Simulation summary

Formula	Symmetry	System	Method	Average volume per atom [Å^3/atom]	observed
monoclinic ordered CdS<sub>0.75</sub>Se<sub>0.25</sub>	C2/m, #12	-0.5% (001) biaxial strain	DFT-PBE	21.4	-
Sr2ScS3F	I4mm	at 1.5 GPa	SevenNet-0 (machine-learned potential)	24.0	-
Z phase (CrNNb)	-	-1% (001) biaxial strain	PET-MAD-S 1.6 (machine-learned potential)	11.0	unstrained CrNNb (P4/nmm): volume = 11.36 Å³/atom (diffraction)
trigonal PbSSe<sub>2</sub>Sn<sub>2</sub>	P-3m1, #164	-	PET-OMat-S (machine-learned potential)	27.5	-
In5AlP5As	P3m1	+1.6% uniaxial strain along [1-100]	DFT (r2SCAN)	25.5	-
cubic CsAu (caesium auride)	Pm-3m, #221	ε_[111] = -2.25%, uniaxial	DFT-PBE	41.3	unstrained CsAu (Pm-3m): volume = 38.71 Å³/atom (diffraction)
low cristobalite (silicon(IV) oxide)	-	-	DFT (r2SCAN)	14.3	volume = 14.40 Å³/atom (338 K, diffraction)
Ti4FeIr2Cu	R-3m	-	DFT-PBEsol	14.0	-